At the r²SCAN+SOC level, the (001) face of La-Ru-Cu compound La3Ru2Cu4 (space group C2/m) (film thickness 8.0 Å) shows a work function φ of 3.31 eV. At the HSE06 level, the (010) face of La-Ag-Sn compound La8AgSn2 (space group C2/m) (film thickness 8.0 Å) shows a work function φ of 2.95 eV. According to r²SCAN, the (11-20) face of Pd-Cu compound Pd2Cu7 (space group P-31m) (film thickness 6.8 Å) has a work function φ of 4.69 eV. At the PBEsol level, a (110)-cut slab of Au-Al compound Au2Al (~8 Å thick, outermost Al replaced by In) shows a work function φ of 4.29 eV. According to PBEsol, the (010) surface of Mg2Ir3Zn3 (space group Amm2) (11.8 Å film) has a work function φ of 4.61 eV. According to r²SCAN, the (001) face of Hf-Ta-Ru compound Hf5TaRu6 (space group Immm) (film thickness 13.6 Å) has a work function φ of 4.36 eV. According to r²SCAN, the (010) face of Hf-Zr-Rh compound HfZr2Rh3 (space group Immm) (film thickness 8.7 Å) has a work function φ of 4.14 eV. According to PBEsol, the (010) face of YB2C (space group Pbam) (film thickness 3.4 Å) has a work function φ of 2.81 eV. At the LDA level, the (0001) face of Mg-Ir-Cu compound Mg4IrCu2 (space group R-3m) (film thickness 14.1 Å) shows a work function φ of 3.54 eV. According to r²SCAN+SOC, the (001) face of Sc-Hf-Ag compound ScHfAg (space group Pnma) (film thickness 6.0 Å) has a work function φ of 3.70 eV. According to PBEsol, the (101) face of Pd-Zn-Al compound Pd5Zn4Al (space group P4/mmm) (film thickness 9.0 Å) has a work function φ of 4.34 eV. According to rVV10, a sheet of MnPdTe2 (space group R3m) (3 layers) (remark: doubtful) has a work function φ of 4.88 eV. At the BEEF-vdW level, the (11-20) face of MgHf2C (magnesium hafnium carbide) (space group R3m) (film thickness 6.5 Å) shows a work function φ of 3.46 eV. At the TM level, the (10-11) face of Pd-Ni-Zn compound Pd2Ni2Zn3 (space group R-3m) (film thickness 10.5 Å) shows a work function φ of 4.26 eV. According to rMS-RPBEl, the (11-20) surface of C40 VSi2 (space group P6422) (7.6 Å film) has a work function φ of 4.25 eV. In the lab, VSi2 (P6422) shows a work function of 4.63 eV (photoemission in ultrahigh vacuum). At the LDA level, the (010) face of Y2NiSi2 (yttrium nickel silicide) (space group C2/m) (film thickness 8.3 Å) shows a work function φ of 3.33 eV. According to r²SCAN+SOC, the (100) face of SrScAs (strontium scandium arsenide) (space group I4/mmm) (film thickness 4.4 Å) has a work function φ of 2.90 eV. At the GAM level, the (010) face of V-W-Cr compound V3W3Cr2 (space group Immm) (film thickness 10.7 Å) shows a work function φ of 4.64 eV. According to optB88-vdW, a (110)-cut slab of Y-Sc-Ag-Cu compound YScAgCu (~10 Å thick, outermost Y replaced by La) has a work function φ of 3.12 eV. According to vdW-DF-C09, the (100) surface of TiCoNiZn (space group I-4m2) (5.8 Å film) has a work function φ of 3.95 eV. At the LDA level, the (100) surface of HfCoSi (space group P4/nmm) (5.5 Å film) shows a work function φ of 4.11 eV. According to HSEsol, the (001) face of Y3Te2S2 (space group C2/m) (film thickness 7.2 Å) has a work function φ of 4.07 eV. According to PBEsol, a (10-10)-cut slab of Ba-Ca-Pd compound BaCa3Pd (~14 Å thick, indexed on the ordered crystal's axes) has a work function φ of 2.55 eV. According to PBEsol, the (001) face of Mn-Co-Pt-Ni compound MnCoPt2Ni2 (space group P2/m) (film thickness 6.3 Å) has a work function φ of 5.10 eV. At the TM level, the (100) face of Co-Ga compound CoGa2 (space group I4/mmm) (film thickness 7.9 Å) shows a work function φ of 4.56 eV. At the WC level, the (101) face of Ba-Pt-Al compound BaPt2Al2 (space group I4/mmm) (film thickness 8.0 Å) shows a work function φ of 3.67 eV. According to LDA, a (001)-cut slab of Mo-Ru compound MoRu6 (roughly 12 Å in thickness, a {210} face of the cubic parent, outermost ruthenium substituted with iron) has a work function φ of 4.56 eV. According to PBEsol, a (110)-cut slab of Mg-Sc-Ni compound Mg2Sc3Ni2 (~11 Å thick, indexed on the ordered crystal's axes, outermost Mg replaced by Li) has a work function φ of 3.40 eV. At the HISS level, the (100) face of Sr2Cu3O5 (strontium copper oxide) (space group Cmmm) (film thickness 7.8 Å) shows a work function φ of 4.89 eV. At the r²SCAN+SOC level, the (11-20) face of Ba-Zn-Ga compound BaZnGa (space group P6_3/mmc) (film thickness 8.7 Å) shows a work function φ of 2.86 eV. According to PBEsol, the (110) face of Sr-Mg compound Sr4Mg3 (space group I4/mmm) (film thickness 8.6 Å) has a work function φ of 2.77 eV. According to HSE06, the (11-20) surface of BaSrPtSi (space group R3m) (8.5 Å film) has a work function φ of 2.52 eV.